Calculated properties

rev-vdW-DF2 gives monoclinic ordered Al₀.₁₂₅In₀.₁₂₅Ga₀.₇₅Te₀.₇₅S₀.₂₅ [Cm, monoclinic] an atomic volume of 29.1 A^3/atom.
MACE-MPA-0 (machine-learned potential) gives tetragonal BeN₂OSr₃ [P4/mmm, tetragonal] an atomic volume of 17.3 A^3/atom.
MACE-MPA-0 (machine-learned potential) predicts that TaW3B4 [Cm] has an atomic volume of 10.7 A^3/atom.
HSE gives orthorhombic Al₉TiW₂ [Fmmm, orthorhombic] an atomic volume of 15.0 A^3/atom.
r²SCAN gives orthorhombic CoFe₂Ge₈Ni [Immm, orthorhombic] an atomic volume of 16.7 A^3/atom.
In experiments on CaAs (P-62m), the volume is 26.39 Å³/atom (diffraction). r²SCAN predicts that CaAs [P-62m] has an atomic volume of 26.5 A^3/atom.
GGA-PBEsol gives Ag2SiSSe2 [Cmc21] an atomic volume of 22.5 A^3/atom.
GGA-PBEsol predicts that La4Ag3AuSi4 [Imm2] has an atomic volume of 22.7 A^3/atom.
PET-OMat-S (machine-learned potential) gives orthorhombic HfIrRuSc [Imm2, orthorhombic] an atomic volume of 16.9 A^3/atom.
GGA-PBEsol gives orthorhombic NO₃SbSr₂ [Cmcm, orthorhombic] an atomic volume of 14.6 A^3/atom.
GGA-PBEsol gives monoclinic Ba₂HgPSb [P2₁/m, monoclinic] an atomic volume of 34.3 A^3/atom.
GGA-PBEsol predicts that monoclinic NiPt₂Zr₃ [P2₁/m, monoclinic] has an atomic volume of 17.9 A^3/atom.
GGA-PBEsol gives tetragonal CrNa₃O₄ [I4̄2m, tetragonal] an atomic volume of 14.7 A^3/atom.
r²SCAN gives monoclinic ordered Cu₂HgSnSe₀.₅S₀.₅Te₃ [Cm, monoclinic] an atomic volume of 28.4 A^3/atom.
r²SCAN gives orthorhombic Al₂AsInP₂ [Imm2, orthorhombic] an atomic volume of 22.9 A^3/atom.
r²SCAN predicts that SrN [C2/m] has an atomic volume of 21.5 A^3/atom.
r²SCAN gives monoclinic Mg₂PbSnTe₄ [P2/m, monoclinic] an atomic volume of 30.1 A^3/atom.
r²SCAN predicts that monoclinic AsMoP [C2/m, monoclinic] has an atomic volume of 15.7 A^3/atom.
GGA-PBEsol gives hexagonal AlNi₃Ta₂ [P6₃/mmc, hexagonal] an atomic volume of 13.0 A^3/atom.
rVV10 gives monoclinic Bi₃Cl₄SbSe₄ [Cm, monoclinic] an atomic volume of 30.1 A^3/atom.
r²SCAN gives hexagonal BaSe₃Ta [P6₃/mmc, hexagonal] an atomic volume of 26.7 A^3/atom.
r²SCAN gives monoclinic ordered Ag₂CdSi₀.₅Ge₀.₅S₄ [Pm, monoclinic] an atomic volume of 22.6 A^3/atom.
GGA-PBEsol gives chalcopyrite GeSb₂Zn an atomic volume of 28.1 A^3/atom.
GGA-PBEsol gives BaTl2MoWO8 [R3m] an atomic volume of 17.7 A^3/atom.
GGA-PBEsol predicts that rhombohedral MgO₆Ti₃ [R3̄, rhombohedral] has an atomic volume of 10.6 A^3/atom.
r²SCAN gives hexagonal C₂GeHf₄P [P6̄m2, hexagonal] an atomic volume of 15.5 A^3/atom.
In experiments on BaAl2Ge2 (I4/mmm), the volume is 23.56 Å³/atom (diffraction). GGA-PBEsol gives BaAl2Ge2 [I4/mmm] an atomic volume of 22.7 A^3/atom.
HISS gives tetragonal InTi₃ [P4/mmm, tetragonal] an atomic volume of 17.9 A^3/atom.
r2SCAN+D3(BJ)-ATM predicts that trigonal CN₃Zr₄ [P3̄m1, trigonal] has an atomic volume of 12.2 A^3/atom.
PET-OMAD-S (machine-learned potential) predicts that monoclinic Au₄Cu₂Li₃ [C2/m, monoclinic] has an atomic volume of 14.4 A^3/atom.
r²SCAN gives monoclinic CGe₂Mo₂Y₂ [C2/m, monoclinic] an atomic volume of 18.1 A^3/atom.
GGA-PBEsol gives NbWTi4Si2C8 [Pm] an atomic volume of 12.3 A^3/atom.